DFT results

Experimentally, TaS2 (Fmm2) at ambient pressure has a volume of 35.06 Å³/atom (diffraction). At the rev-vdW-DF2 level, TaS2 [R-3m] (at 0.5 GPa) shows a volume of 19.1 Å³/atom.
According to MACE-MPA-0+D3(BJ) (machine-learned potential), Ca2HgO2Br2 [C2/m] has a volume of 21.0 Å³/atom.
At the PET-OMat-S (machine-learned potential) level, MnFe8Pd2Ni [Pmm2] shows a volume of 12.3 Å³/atom.
According to r2SCAN, BaPt3Si [P4/nmm] has a volume of 19.8 Å³/atom.
At the r2SCAN level, PtCuAl2 [Cmme] shows a volume of 13.7 Å³/atom.
According to r2SCAN-L, CaMg5Se6 [C2/m] ((100)-plane biaxial strain: +1.6%) has a volume of 21.6 Å³/atom.
Experiment gives CuCNS (Pbca) a volume of 16.53 Å³/atom (diffraction). At the PET-MAD-S 1.6 (machine-learned potential) level, rhombohedral β-CuCNS shows a volume of 17.0 Å³/atom.
According to r2SCAN, TiPtGe [P42/mmc] has a volume of 18.0 Å³/atom.